Computed values

We ran DFT-HSE06 on Mg2CdZn2S5 [R3m] and found that its computed band gap E_g is 3.05 eV. When As₂CaZn₂ [P3̄m1] ((0001) in-plane biaxial strain of -3%) is calculated with DFT-PBEsol (remark: without LO-TO splitting), the ω_max(Γ) is 227 cm^-1. We ran DFT-r2SCAN on zinc-blende CdS [F-43m] and found that its directionally averaged lattice thermal conductivity κ_L at 300 K is 15.93 W/m·K and its directionally averaged lattice thermal conductivity at 300 K without isotope scattering is 16.82 W/m·K. In the lab, CdS (P63mc) shows a thermal conductivity of 20 W/(m K) (283 K, handbook value). We ran DFT (LDA) on AuPt₂ [P3̄m1] and found that its mean density of states in a window of roughly ±0.2 eV centred on E_F is 1.155 states/eV per atom and its Fermi velocity averaged over the Fermi surface is 4.267 10⁵ m/s. We ran DFT-PBEsol on nickel monosulfide [Fm3̄m] and found that its mean density of states in a window of roughly ±0.2 eV centred on E_F is 0.656 states/eV per atom, its Fermi velocity averaged over the Fermi surface is 6.916 10⁵ m/s, its VRH shear modulus G is 54.41 GPa, its polycrystalline Young's modulus (Hill) is 146.4 GPa, its energy per atom referenced to the R3m structure is 155.5 meV/atom and its Poisson's ratio (Hill) is 0.345. When AlReSi [I4mm] is calculated with DFT-PBEsol, the computed band gap E_g is 0.21 eV. We ran PET-OMat-S (machine-learned potential) on AlCaHfIr [F4̄3m] and found that its cell volume per atom is 18.2 Å^3/atom. We ran rSCAN on AuGeSr₂ [Amm2] and found that its mean density of states in a window of roughly ±0.2 eV centred on E_F is 0.579 states/eV per atom and its Fermi velocity averaged over the Fermi surface is 3.500 10⁵ m/s. We ran DFT-r2SCAN on HfN₃NbTi [I4mm] (P = 1.5 GPa) and found that its lattice constant a is 3.104 Å, its unit-cell edge length c is 13.34 Å, its crystallographic density D_x is 9.337 g/cc, its average nearest-neighbor distance is 2.137 Å, its minimum first-shell distance around Ti is 2.125 Å and its maximum first-shell Ti–neighbour separation r_max is 2.345 Å. When BaH₆Pd [R3̄m] is calculated with PET-MAD-S 1.6 (machine-learned potential), the E_f is -0.30 eV/atom. When HfInZr [I4mm] is calculated with DFT-r2SCAN, the E_f is -0.26 eV/atom. We ran DFT-PBEsol on Ga₄La₂LuZr₃ [C222] and found that its mean density of states in a window of roughly ±0.4 eV centred on E_F is 1.079 states/eV per atom, its VRH shear modulus G is 33.69 GPa, its polycrystalline Young's modulus (Hill) is 88.37 GPa, its ω_max(Γ) of the simulation cell is 225.6 cm^-1, its mixing energy relative to LaLu₂Ga₂ and LaZr₂Ga₂ in the I4/mmm structure is 20.16 meV/atom and its Poisson's ratio (Hill) is 0.312. We ran DFT-r2SCAN on beta-tungsten silicide and found that its cell volume per atom is 13.4 Å^3/atom. In experiments on WSi2 (I4/mmm), the volume is 13.48 Å³/atom (diffraction). When BeHgS₃Zn [Imm2] is calculated with PET-OMat-S (machine-learned potential), the lowest zone-centre optic mode frequency (negative when imaginary) is 37.46 cm^-1. When AlAs₂Ga₄Sb₃ [Imm2] is calculated with DFT-r2SCAN, the lowest zone-centre optic mode frequency (negative when imaginary) is 52.31 cm^-1. We ran DFT-HSE06 on AsRhSe [P2₁3] and found that its E_f is -0.81 eV/atom.